Computed values

## monoclinic B$_3$BiO$_6$ (No. 5)
HSE06 with spin-orbit coupling results
bandgap calculated using HSE06 with SOC: 4.78 eV
VBM spin splitting (HSE06): 52 meV
α$_R$ (VBM, HSE06): 0.44 eV Å
proportion of spin along one axis at the top of the valence band (HSE06 functional): 100 %
overall single-axis fraction of the VBM spin texture (HSE06): 100 %
HSE06 spin-splitting energy ΔE at the CBM: 108 meV
observed: band gap 4.55 eV (single crystal)

## orthorhombic CsF$_2$HO$_2$Tc (No. 62)
DFT-HSE06 results
cell volume per atom: 14.4 Å3/atom

## InAcTe2 (Fm-3m)
DFT-r2SCAN results
magnetic moment per atom: 0.00 μB per atom

## tetragonal H$_7$ScV$_2$ (No. 129)
DFT-r2SCAN results
cell volume per atom: 6.7 Å3/atom

## monoclinic CsFeMgS$_3$ (No. 12)
r2SCAN+rVV10 results
density ρ: 3.16 g/cc
cohesive energy E$_c$: 3.92 eV atom⁻¹

## monoclinic GaRbSb$_2$ (No. 9)
DFT-HSE06 results
theoretical bandgap energy: 1.53 eV

## orthorhombic Y(OH)F$_2$·H$_2$O (No. 62), orbitals: F H O Y
r2SCAN+rVV10 results
Y s contribution to the monolayer valence band maximum: 0.0 %
Y d character at the valence band maximum of the free-standing monolayer: 2 %
F s contribution to the monolayer conduction band minimum: 3 %
relative F-p weight at the conduction band edge of the isolated layer: 1 %
H s contribution to the monolayer conduction band minimum: 46 %
O s contribution to the monolayer conduction band minimum: 14 %

## orthorhombic B$_2$La$_3$N$_4$ (No. 71)
DFT-r2SCAN results
density ρ: 6.40 g/cc
ΔE vs. competing phases: -18 meV atom⁻¹
cohesive energy E$_c$: 6.33 eV atom⁻¹
density of states at the Fermi energy: 0.12 per eV per atom
observed: density 6.43 g/cm³ (orthorhombic, single crystal, calculated from X-ray cell, X-ray diffraction)

## orthorhombic Co$_4$GaMn (No. 65)
DFT-r2SCAN results
highest magnetic moment on any atom: 3.40 μB
volume magnetization μ$_{0M}$: 1.72 T
spin polarization ratio at the Fermi energy (absolute value): 54 %
energy gain of the FM state over the most stable alternative spin configuration: 129.2 meV per magnetic atom

## tetragonal Ba$_2$FeO$_6$Sb (No. 123)
DFT-HSE06 results
magnetic moment per atom: 0.00 μB per atom

## Nb3Ni5Sb5 (C2)
DFT-PBE results
cell volume per atom: 20.0 Å3/atom

## monoclinic CuLa$_2$O$_6$Ti (No. 11)
DFT-r2SCAN results
theoretical bandgap energy: 1.30 eV

## orthorhombic Co$_2$Cs$_2$O$_5$ (No. 36)
r2SCAN+U results
E$_f$: -1.22 eV atom⁻¹

## orthorhombic BCrV (No. 63)
DFT-r2SCAN results
density ρ: 6.17 g/cc
ΔE vs. competing phases: 81 meV atom⁻¹
cohesive energy E$_c$: 5.31 eV atom⁻¹
density of states at the Fermi energy: 0.16 per eV per atom

## AlB2-type B$_2$Ti (No. 191)
DFT-PBE results
E$_f$: -1.07 eV atom⁻¹
observed: formation enthalpy -315.9 kJ/mol (hexagonal, 298 K)

## triclinic Fe$_2$Na$_3$O$_7$P (No. 1)
DFT-PBE results
density ρ: 2.76 g/cc
ΔE vs. competing phases: 5 meV atom⁻¹
cohesive energy E$_c$: 4.78 eV atom⁻¹

## rhombohedral CrO$_3$Sc (No. 161)
r2SCAN+U results
cell volume per atom: 10.6 Å3/atom

## rhombohedral FeMn$_2$MoO$_6$ (No. 146)
r2SCAN+U results
cell volume per atom: 11.1 Å3/atom

## B6Se (Pmna)
r2SCAN+rVV10 results
E$_f$: -0.19 eV atom⁻¹

## orthorhombic BaK$_2$Pt$_2$ (No. 72)
DFT-PBE results
magnetic moment per atom: 0.00 μB per atom

## Sr (Fm-3m)
DFT-r2SCAN results
highest magnetic moment on any atom: 0.06 μB
volume magnetization μ$_{0M}$: 0.04 T
spin polarization ratio at the Fermi energy (absolute value): 3 %
energy gain of the FM state over the most stable alternative spin configuration: 9 meV per magnetic atom

## monoclinic Lu$_4$MnNi$_3$Si$_4$ (No. 11)
DFT (LDA) results
theoretical bandgap energy: 0.00 eV

## monoclinic C$_5$Sc$_2$Ta$_3$ (No. 12)
DFT-PBE results
cell volume per atom: 11.5 Å3/atom

## hexagonal OSr (No. 194)
DFT-r2SCAN results
E$_f$: -2.89 eV atom⁻¹
observed: OSr (NaCl type, Fm-3m): formation enthalpy -592 kJ/mol (298 K)

## rhombohedral KLuSe$_2$ (No. 166)
DFT-r2SCAN results
theoretical E$_g$^dir: 3.33 eV

## Ca2CoFeO6 (P-1)
DFT-HSE06 results
E$_f$: -1.90 eV atom⁻¹

## tetragonal Cl$_3$ORu (No. 136)
r2SCAN+rVV10 results
E$_f$: -0.81 eV atom⁻¹

## rhombohedral CrH$_4$V (No. 166)
DFT-r2SCAN results
E$_f$: -0.17 eV atom⁻¹

## CaP2N4 (I-4)
DFT-r2SCAN results
bulk modulus: 140 GPa

## hexagonal Nb$_3$RuS$_6$ (No. 182)
DFT (LDA) results
E$_f$: -1.20 eV atom⁻¹

## tetragonal AgCaRbTe$_2$ (No. 119)
HSEsol results
magnetic moment per atom: 0.00 μB per atom

## orthorhombic Br$_4$Cs$_2$Mg (No. 62)
DFT-HSE06 results
theoretical E$_g$^dir: 5.48 eV